Computed values

| Compound | Symmetry | Case | Functional | Remark | Result | experiment |
|---|---|---|---|---|---|---|
| trigonal ordered GaP0.375Sb0.625 | P3m1, No. 156 | - | revTPSS | - | computed VBM–CBM gap 0.00 eV | - |
| tetragonal YBa2Ag3O6 | P4/mmm, No. 123 | at 12 GPa | MS2 | - | density of states N(E) averaged over approximately E_F ± 0.4 eV 0.101 states/eV per atom | - |
| C5H10N2O6 | P21 | at 4 GPa | r2SCAN+D3(BJ) | - | average volume per atom 7.5 A^3/atom | C5H10N2O6 (P21) at ambient pressure: volume = 9.01 Å³/atom (80 K, diffraction) |
| tetragonal C4H8I4Sn | P-421c, No. 114 | at 1.5 GPa | rVV10 | - | computed direct band gap 2.679 eV | - |
| tetragonal TiCr2Ga5 | I4/mmm, No. 139 | - | PET-OMat-S (machine-learned potential) | not the ground state | arithmetic mean of the Voigt and Reuss shear moduli 52.64 GPa; VRH-averaged elastic modulus E 125.8 GPa; C11 116.0 GPa; C12 19.88 GPa; C13 53.65 GPa; C33 156.6 GPa | - |
| Fe2Sn | P-3m1 | no spin | MS0 | doubtful: it includes the strain energy of another functional's geometry | energy difference E − E(FM start) 441.7 meV per Fe atom | - |
| monoclinic Sr2HfPtO6 | C2/m, No. 12 | at 10 GPa | PBEsol | - | computed VBM–CBM gap 1.91 eV | - |
| tetragonal Zr2IrPd3Si4 | P-4m2, No. 115 | - | PBEsol | - | average volume per atom 15.6 A^3/atom | - |
| rhombohedral As8Te3 | R-3m, No. 166 | at 0.5 GPa | r2SCAN+D3(BJ) | - | average volume per atom 23.8 A^3/atom | - |
| monoclinic C3Si7 | Cm, No. 8 | +2.4% biaxial strain in the (001) plane | r2SCAN | - | density of states N(E) averaged over approximately E_F ± 0.2 eV 0.086 states/eV per atom; average in-plane normal stress (+ tensile, − compressive) 6.859 GPa | - |
| IrN2 | P21/c | -0.5% uniaxial strain along [010] | r2SCAN | - | average volume per atom 9.2 A^3/atom | - |
| monoclinic In2Ga2ZnCuO8 | Pm, No. 6 | +2% uniaxial strain along [010], other dimensions held | r2SCAN | - | net magnetization 0.07 μB/atom | - |
| cubic TiRuAl2 | F-43m, No. 216 | +1.5% biaxial strain in the (111) plane | MACE-MPA-0 (machine-learned potential) | - | average volume per atom 15.0 A^3/atom | - |
| chalcopyrite silver aluminum diselenide | - | +1% uniaxial strain along [001] | PBEsol | - | average volume per atom 24.1 A^3/atom | unstrained AgAlSe2 (I-42d): volume = 23.83 Å³/atom (diffraction) |
| Sb5AlN3As3 | P3m1 | - | HSE06 | doubtful: it includes the strain energy of another functional's geometry | ΔE_f 0.39 eV/atom | - |
| rhombohedral Sc4IrCoFe2 | R-3m, No. 166 | - | PBEsol | - | calculated density 7.561 g cm⁻³; ⟨d_NN⟩ 2.646 Å; length of lattice vector a 4.386 Å; unit-cell parameter c 21.46 Å; Fe-site bond length averaged over the 8 nearest neighbours 2.685 Å | - |